[PET-MAD-S 1.6 (machine-learned potential)] InSbSe2 (C2/m): bulk modulus = 31 GPa
[r2SCAN-L] CaRhN (calcium rhodium nitride) (P42/mmc, no. 131) (remark: doubtful): reflectance at 589 nm = 52.28 %, refractive index at 589 nm = 1.296, extinction coefficient at 589 nm = 2.365
[v2-sregTM] Zr-Cu-Al compound ZrCuAl (Imma, no. 74): density of states within about 0.2 eV of the Fermi level = 1.178 states/eV per atom
[r2SCAN] Ti-Ir-Co-Cu compound TiIrCoCu (F-43m, no. 216): density = 11.42 g/cm³, mean distance to the nearest neighbour = 2.578 Å, lattice constant a = 5.953 Å, mean distance from the Cu site to its 8 nearest neighbours = 2.578 Å
[LDA] Ca2IrO4 (calcium iridium oxide) (I4/mmm, no. 139): formation energy = -2.4 eV/atom
[r2SCAN] SrCaPd2CuGe3 (P1, no. 1), +2% uniaxial strain along [001], other dimensions held: density of states within about 0.4 eV of the Fermi level = 0.529 states/eV per atom, energy relative to the unstrained cell = 2.987 meV/atom, uniaxial stress, positive in tension = 2.355 GPa
[LDA] molybdenum(IV) bromide (C2/m, no. 12), +1.6% uniaxial strain along [001]: largest spin moment on one atom = 0.162 μB
[r2SCAN] ZrWN2 (zirconium tungsten nitride) (P-6, no. 174): lattice constant a = 5.273 Å, lattice constant c = 5.863 Å, density = 10.69 g/cm³, mean distance to the nearest neighbour = 2.102 Å, shortest distance from W to its first shell of neighbours = 2.007 Å, longest distance from W to its first shell of neighbours = 2.156 Å
[LDA] Sc-Pd-Ni compound ScPd2Ni (P4/mmm, no. 123), spins ferromagnetic (remark: doubtful: it includes the strain energy of another functional's geometry): formation energy = -0.7 eV/atom
[r2SCAN] Cs2FeBrF6 (I4/mmm), +1.2% uniaxial strain along [110]: mean transverse strain = -0.185 %
[r2SCAN] ZrSi3 (Pm-3m): density of states within about 0.4 eV of the Fermi level = 0.464 states/eV per atom, shear modulus (Hill average) = 46.76 GPa, Young's modulus (Hill average) = 123.6 GPa, elastic constant C11 = 163.3 GPa, elastic constant C12 = 91.84 GPa, elastic constant C13 = 97.59 GPa
[optB88-vdW] C8H6N2S6 (P21/c, no. 14), at 1.5 GPa: computed smallest direct gap = 0.563 eV
[HSE06] Mn-Ir compound Mn5Ir4 (I4/mmm, no. 139), at 3 GPa (remark: not the ground state; doubtful: the cell isn't fully relaxed): computed band gap = 0.0 eV
[LDA] Sc5Ag4Cd (P4/mmm): density of states within about 0.2 eV of the Fermi level = 0.940 states/eV per atom
[SCAN] C8H6S2 (P21/c, no. 14), +1.5% uniaxial strain along [001]: computed band gap = 2.8 eV
[PET-OMat-S (machine-learned potential)] Nb4Mo3Co2 (P-3m1): shear modulus (Hill average) = 65.50 GPa, Young's modulus (Hill average) = 176.3 GPa, elastic constant C11 = 281.6 GPa, elastic constant C12 = 145.5 GPa, elastic constant C13 = 148.4 GPa, elastic constant C33 = 269.3 GPa
[HSE06] Cr-Ru compound CrRu3 (Pm-3m, no. 221), +2.4% uniaxial strain along [001]: density of states within about 0.2 eV of the Fermi level = 0.684 states/eV per atom
[r2SCAN] Nb3VAs4Te4 (C2), at 4 GPa: magnetic moment = 0.2 μB/atom
[r2SCAN] Pb3S2Te (C2/c, no. 15) (remark: doubtful): hole mass (harmonic mean over directions) = 0.151 m_e
[r2SCAN] Mn2Cd5Ga (Pbam): formation energy = 0.0 eV/atom
[PET-MAD-S 1.6 (machine-learned potential)] SrAgZn (P-62m): elastic constant C44 = 25.48 GPa, Poisson's ratio (Hill average) = 0.330, longitudinal speed of sound in a polycrystal = 3.162 km/s, transverse speed of sound in a polycrystal = 1.592 km/s, elastic Debye temperature = 182.8 K
[PBEsol] FePt3Pd12 (P4/mmm), at 5 GPa: density of states within about 0.4 eV of the Fermi level = 1.388 states/eV per atom, spin polarisation near the Fermi level = -7.47 %, largest spin moment on one atom = 3.238 μB
[PBEsol] AlGaN2 (P3m1), P3m1 order with 38% unlike pairs: energy relative to the P3m1 order with 25% unlike pairs = 0.716 meV/atom
[vdW-DF2] Ta-Cr compound Ta3Cr5 (Cmmm, no. 65): density of states within about 0.2 eV of the Fermi level = 0.686 states/eV per atom
[PBEsol] MgYRh2Si2 (magnesium yttrium rhodium silicide) (P-3m1, no. 164): density of states within about 0.2 eV of the Fermi level = 0.421 states/eV per atom, shear modulus (Hill average) = 66.66 GPa, Young's modulus (Hill average) = 169.6 GPa, elastic constant C11 = 247.9 GPa, elastic constant C12 = 96.12 GPa, elastic constant C13 = 68.44 GPa
[PBEsol] Zn3Al3Si2TaO14 (P321, no. 150): lowest optical phonon at the zone centre (negative if imaginary) = -108.2 cm⁻¹, mean electronic relative permittivity = 3.796, long-wavelength refractive index (mean over directions) = 1.948, birefringence (extraordinary less ordinary index) = 0.038
[MS-PBEl] MgPb2I6 (magnesium lead iodide) (C2/m, no. 12): hole mass (harmonic mean over directions) = 1.164 m_e
[PBEsol] ordered Cs0.5Rb1.5PBr5 (Pmm2, no. 25) (remark: doubtful): electron effective mass = 0.63 m_e
[PBEsol] Pd-In compound Pd3In2 (P-3m1, no. 164): formation energy = -0.4 eV/atom
[HSE06] calcium metaniobate (P4/mmm, no. 123): computed smallest direct gap = 3.573 eV
[r2SCAN] RbVBr3 (P63/mmc), -1.5% uniaxial strain along [1-100]: lattice constant a = 7.380 Å, lattice constant c = 6.462 Å, density = 4.057 g/cm³, mean distance to the nearest neighbour = 2.850 Å, shortest distance from V to its first shell of neighbours = 2.639 Å, longest distance from V to its first shell of neighbours = 2.644 Å [lab value: unstrained RbVBr3 (P63/mmc): a = 7.408, c = 6.28 Å (diffraction)]
[r2SCAN] Ga2Al4Sb3As3 (P3m1): electron effective mass = 0.15 m_e